Compound, Symmetry, System, Theory, Remark, Result, measured
Al3GaN2AsSb, Pmm2, -, DFT-HSE06, -, average volume per atom 18.1 Å^3/atom, -
Al3PAs2, "P3m1, trigonal", "+2.4% (0001) biaxial strain, out-of-plane dimension fixed", GFN1-xTB (tight binding), -, E_strained − E_unstrained 11.82 meV/atom; half-trace of the in-plane stress tensor (compression negative) 3.423 GPa, -
GaAl3N4, "R3m, rhombohedral", +2% isotropic strain within the (0001) plane, CHGNet 0.3.0+D3(BJ) (machine-learned potential), -, average volume per atom 10.9 Å^3/atom, -
YTe (yttrium monotelluride), "P4/nmm, tetragonal", at the lattice parameters of ScTe, r2SCAN+SOC, -, theoretical E_g 0.00 eV, "unstrained YTe (Fm-3m): band gap 0 eV (a metal, no gap)"
geikielite (MgTiO3), R-3, +3% biaxial strain in the (11-20) plane, BEEF-vdW, -, E_strained − E_unstrained 15.55 meV/atom; half-trace of the in-plane stress tensor (compression negative) 7.726 GPa, -
Li2MgZnAs2, "P-4m2, tetragonal", -, RPA@r2SCAN, doubtful: it includes the strain energy of another functional's geometry, heat of formation -0.74 eV per atom, -
CdSnAs2 (cadmium tin arsenide), "P-4m2, tetragonal", -, DFT-r2SCAN, -, average volume per atom 28.4 Å^3/atom, -
BaMgIn3, "I-4m2, tetragonal", -, PET-OMAD-S (machine-learned potential), -, average volume per atom 28.5 Å^3/atom, -
alpha-boron, "R-3m, rhombohedral", -, PET-OMAD-S (machine-learned potential), -, elastic stiffness c44 215.6 GPa; ν (Hill average) 0.102; longitudinal sound speed in the polycrystalline material 13.78 km/s; polycrystalline transverse sound velocity 9.171 km/s; Debye temperature Θ_D from the average sound velocity 1549 K, "B (phase not stated): Poisson's ratio 0.2, longitudinal speed of sound 14.2 km/s (ceramic, ultrasonic velocity), transverse speed of sound 9 km/s, Debye temperature 1315 K (0 K)"
Cs2GeCl5Br, "I4mm, tetragonal", -, DFT-HSE06, -, theoretical E_g (direct) 3.237 eV, -
Sr2BN2Cl, "R-3m, rhombohedral", -, DFT-r2SCAN, -, theoretical E_g 2.85 eV, -
Mg4TeS3, "P-43m, cubic", -, DFT-r2SCAN, doubtful, hole effective mass (harmonic mean over directions) 0.753 m_0, -
ScInN2, "R3m, rhombohedral", -1% isotropic strain within the (0001) plane, DD-RSH-CAM, -, theoretical E_g 2.37 eV, -
In3GaSb2As6, "P3m1, trigonal", -, AM05, -, N(E) within ~0.4 eV of E_F 0.176 states/eV per atom, -
BaSrNi2Si2, P4mm, -, DFT-HSE06, -, elastic stiffness c33 31.94 GPa; elastic stiffness c44 11.71 GPa; ν (Hill average) 0.260; longitudinal sound speed in the polycrystalline material 3.444 km/s; polycrystalline transverse sound velocity 1.962 km/s; Debye temperature Θ_D from the average sound velocity 221.8 K, -
TlIn4I2Br3, "Imm2, orthorhombic", -, DFT-PBEsol, -, heat of formation -0.66 eV per atom, -
hcp Ru, P63/mmc, "+3% uniaxial strain along [0001], other dimensions held", DFT-HSE06, -, theoretical E_g 0.00 eV, "unstrained Ru (hexagonal, P63/mmc): band gap 0 eV (a metal, no gap)"
CaZnSi3, "I4mm, tetragonal", -, rev-vdW-DF2, -, average volume per atom 18.5 Å^3/atom, -
Ta2Nb, "I4/mmm, tetragonal", -, HSE03+SOC, -, lowest ω_opt(Γ) (< 0 if imaginary) 129.9 cm⁻¹, -
RuAl5, "P2/m, monoclinic", -, WC, -, average volume per atom 15.1 Å^3/atom, -
NaNiTiS4, "Cm, monoclinic", pressure: 2.5 GPa, DFT-r2SCAN, -, N(E) within ~0.2 eV of E_F 0.592 states/eV per atom, -
Ti2CoGa3, P4/mmm, -, PET-OMat-S (machine-learned potential), -, average volume per atom 14.6 Å^3/atom, -
Pb4CdSnTe6, "P-3m1, trigonal", -, DFT-HSE06, -, heat of formation -0.42 eV per atom, -
Ce2N2Se, "P-3m1, trigonal", -3% isotropic strain within the (0001) plane, r2SCAN+rVV10+SOC, -, E_strained − E_unstrained 26.37 meV/atom; half-trace of the in-plane stress tensor (compression negative) -8.092 GPa, -
Ca2Zn3S4Te, "R3m, rhombohedral", -, DFT-PBEsol, without LO-TO splitting, top zone-centre optical mode 359 cm⁻¹, -
WP4, "C2/m, monoclinic", -, vdW-DF3-opt1, -, average volume per atom 16.4 Å^3/atom, -
MnFeAl2, "P4/mmm, tetragonal", +2% isotropic strain within the (100) plane, DFT-r2SCAN, -, lowest ω_opt(Γ) (< 0 if imaginary) 180.0 cm⁻¹, -
CaCu2P2, "P-3m1, trigonal", -, PET-OMAD-S (machine-learned potential), -, G_H 34.65 GPa; isotropic Young's modulus in the Voigt–Reuss–Hill (VRH) scheme 91.00 GPa; elastic stiffness c11 135.8 GPa; elastic stiffness c12 56.09 GPa; elastic stiffness c13 56.80 GPa; elastic stiffness c33 120.6 GPa, -
ZnO (zinc(II) oxide), "I4/m, tetragonal", -, B3LYP, -, average volume per atom 14.5 Å^3/atom, "ZnO (P63mc): volume 11.90 Å³/atom (293 K, diffraction)"
moissanite-6H (silicon carbide), -, -, LC-ωPBE, -, theoretical E_g 7.83 eV, band gap 2.9 eV (6H)
Zr3W, "Immm, orthorhombic", -, EAM (force field), -, average volume per atom 20.8 Å^3/atom, -
CaMgS2, "P4/mmm, tetragonal", -, r2SCAN+D4, -, electron effective mass m* 0.35 m_0, -